Calculations on ZrSnS₃Se [#156] (uniaxial [11̄00] strain of +1.5%, laterally clamped) with HSE06@PBE yield a calculated band-gap energy of 1.20 eV.
With HSE06@PBE, we obtain for CsMgBr₃ [#194] (in the CsCdBr₃ lattice) a calculated band-gap energy of 5.03 eV.
With rVV10, we obtain for 1T-TiTe₂ [#164] a density ρ of 5.997 g/cm³, an average nearest-neighbor distance of 2.801 Å, a lattice parameter a of 3.825 Å, a length of lattice vector c of 6.621 Å and a mean distance between the titanium site and the 6 closest atoms of 2.801 Å. In experiments on it, the density is 6.24 g/cm³ and a = 3.767, c = 6.492 Å (single crystal).
With DFT (PBEsol), we obtain for Zn₃P₂ [#224] an E_form of 0.16 eV/atom. Experiment gives Zn3P2 (P42/nmc) a formation enthalpy of -159 kJ/mol (298 K, relative to white phosphorus).
Calculations on ordered Cd₀.₈Zn₀.₂S [#44] with PET-MAD-S 1.6 (machine-learned potential) (remark: without LO-TO splitting) yield a top zone-centre optical mode of 311 1/cm.
With SevenNet-0 (machine-learned potential), we obtain for CaV₂O₆ [#225] (in the CaTa₂O₆ lattice) a K0 of 96 GPa. In the lab, CaV2O6 (C2/m) shows a bulk modulus of 49.1 GPa (powder, high-pressure synchrotron X-ray diffraction).
Calculations on In2GaP2As [Imm2] with GW (G0W0 from PBE) yield a calculated minimum direct energy gap of 0.746 eV.
Calculations on SnSiO4 [C2] (-1.5% biaxial strain in the (100) plane) with DFT (PBE) yield a lattice parameter a of 5.341 Å, a length of lattice vector b of 9.287 Å, a length of lattice vector c of 8.867 Å, a density ρ of 3.183 g/cm³, an average nearest-neighbor distance of 1.707 Å and a shortest Si–X distance (X in the first shell) of 1.620 Å.